DFT results

At the PBEsol level, elpasolite AgCs2SbCl6 shows a minimum optical phonon frequency ω_min at the Γ point (imaginary modes negative) of 18.60 1/cm, an orientationally averaged electronic relative permittivity εr,∞ of 4.845, a zero-frequency electronic refractive index (directional average) of 2.201 and a signed birefringence (nε − nω) of 0.000.
At the PBE level, Cd2AsCl (P3m1, #156) (ε_biax = -2.4% in the (0001) plane) shows a minimum optical phonon frequency ω_min at the Γ point (imaginary modes negative) of 29.94 1/cm.
According to r2SCAN, tungsten oxide (WO3) (Cmcm, #63) (shear strain of +4.5% between the [001] and [100] directions) has a minimum optical phonon frequency ω_min at the Γ point (imaginary modes negative) of 71.59 1/cm.
At the PBE level, ScIn2GaN4 (Cm) shows a minimum optical phonon frequency ω_min at the Γ point (imaginary modes negative) of 91.31 1/cm.
At the MACE-MPA-0 (machine-learned potential) level, magnesium zinc oxide (Mg3Zn2O5) (R-3m, #166) shows a minimum optical phonon frequency ω_min at the Γ point (imaginary modes negative) of 88.51 1/cm.
According to PBEsol, intermetallic Ti2PdZn (P4/mmm, #123) (ε_biax = +1% in the (001) plane) has a minimum optical phonon frequency ω_min at the Γ point (imaginary modes negative) of 126.9 1/cm.
According to PBE, wurtzite CdSe has a minimum optical phonon frequency ω_min at the Γ point (imaginary modes negative) of 30.14 1/cm.
According to PBE, SnSiGe2 (Pmm2, #25) (at 3 GPa) has a minimum optical phonon frequency ω_min at the Γ point (imaginary modes negative) of 58.01 1/cm.
According to PBEsol, perovskite CdCsF3 (uniaxial strain ∥ [110]: +2%) has a minimum optical phonon frequency ω_min at the Γ point (imaginary modes negative) of 70.34 1/cm.
According to rev-vdW-DF2, GeS (R3m, #160) ((0001)-plane biaxial strain: -3%, cell clamped out of plane) has a minimum optical phonon frequency ω_min at the Γ point (imaginary modes negative) of 139.7 1/cm.
At the PBEsol level, spinel Zr3N4 shows a minimum optical phonon frequency ω_min at the Γ point (imaginary modes negative) of 79.60 1/cm and a signed birefringence (nε − nω) of 0.000.
According to r2SCAN+rVV10, 1T-TaSe2 has a minimum optical phonon frequency ω_min at the Γ point (imaginary modes negative) of 149.5 1/cm.
According to MEAM (force field), intermetallic Mn3Fe8Co (R32, #155) has a minimum optical phonon frequency ω_min at the Γ point (imaginary modes negative) of 84.30 1/cm.
At the rigid-ion Morse (force field) level, SnZn4SiO8 (I-4, #82) shows a minimum optical phonon frequency ω_min at the Γ point (imaginary modes negative) of 95.31 1/cm.
At the PBEsol level, LiIO3 (P63) shows a minimum optical phonon frequency ω_min at the Γ point (imaginary modes negative) of 111.8 1/cm, an orientationally averaged electronic relative permittivity εr,∞ of 4.080, a zero-frequency electronic refractive index (directional average) of 2.020 and a signed birefringence (nε − nω) of -0.132. Measurements on LiIO3 (P63) find an electronic permittivity of 3.61 (in the basal plane, measured optical dielectric tensor), a refractive index of 1.883 (hexagonal, at 633 nm) and a size of the birefringence of 0.15 (α, single crystal, approximate, no - ne).
According to MACE-MPA-0 (machine-learned potential), Sr2SI2 (Ibam) has a minimum optical phonon frequency ω_min at the Γ point (imaginary modes negative) of -26.24 1/cm.
According to PET-OMat-S+D3(BJ) (machine-learned potential), CuPt-ordered In2PAs (R3m) has a minimum optical phonon frequency ω_min at the Γ point (imaginary modes negative) of 43.40 1/cm.
At the PBE level, HfGeSi2O8 (I-4m2) shows a minimum optical phonon frequency ω_min at the Γ point (imaginary modes negative) of -83.10 1/cm.
At the bond-order (force field) level, cadmium zinc telluride (CdZnTe2) (P3m1, #156) (at 1.5 GPa) shows a minimum optical phonon frequency ω_min at the Γ point (imaginary modes negative) of 62.08 1/cm.
According to MACE-MPA-0 (machine-learned potential), Pd3Ca2Ba2CdO8 (P4/mmm, #123) has a minimum optical phonon frequency ω_min at the Γ point (imaginary modes negative) of -82.23 1/cm.
At the PBE level, intermetallic Li2PdAg (Fm-3m, #225) shows a minimum optical phonon frequency ω_min at the Γ point (imaginary modes negative) of 104.7 1/cm.
At the PBEsol level, Al4PAs3 (Pmm2, #25) shows a minimum optical phonon frequency ω_min at the Γ point (imaginary modes negative) of 84.38 1/cm.
According to SevenNet-l3i5 (machine-learned potential), barium titanium oxide (BaTiO3) (Pm-3m, #221) (fixed PbTiO3 cell) has a minimum optical phonon frequency ω_min at the Γ point (imaginary modes negative) of -129.6 1/cm.
According to PET-OMAD-S (machine-learned potential), Ag3Cl2Br (I4/mmm) has a minimum optical phonon frequency ω_min at the Γ point (imaginary modes negative) of 20.94 1/cm.
At the EAM (force field) level, intermetallic Zr3Ag (Pm-3m, #221) (ε_biax = -1% in the (001) plane) shows a minimum optical phonon frequency ω_min at the Γ point (imaginary modes negative) of 118.1 1/cm.
According to LDA, BN (P-6m2, #187) has a minimum optical phonon frequency ω_min at the Γ point (imaginary modes negative) of 70.97 1/cm.
According to PBEsol, hafnium zirconium oxide (Hf3ZrO8) (P-42m, #111) (ε_biax = -3.6% in the (001) plane) has a minimum optical phonon frequency ω_min at the Γ point (imaginary modes negative) of 90.36 1/cm.
At the PBEsol+D3(BJ) level, InGaPSb (Pmm2) (+2.4% biaxial strain in the (100) plane) shows a minimum optical phonon frequency ω_min at the Γ point (imaginary modes negative) of 50.65 1/cm.
At the PBE level, InGaP2 (P-4m2) (on the lattice of InGaAs2) shows a minimum optical phonon frequency ω_min at the Γ point (imaginary modes negative) of 83.14 1/cm.
According to MACE-MPA-0 (machine-learned potential), WSiC2 (I-42d, #122) has a minimum optical phonon frequency ω_min at the Γ point (imaginary modes negative) of 103.8 1/cm.
According to PBE, Sr2NCl (R-3m, #166) ((0001)-plane biaxial strain: -4.5%, cell clamped out of plane) has a minimum optical phonon frequency ω_min at the Γ point (imaginary modes negative) of 115.8 1/cm.
According to PBEsol, a sheet of Sb2SeTe2 (+0.75% biaxial strain in its plane) has a minimum optical phonon frequency ω_min at the Γ point (imaginary modes negative) of 50.11 1/cm.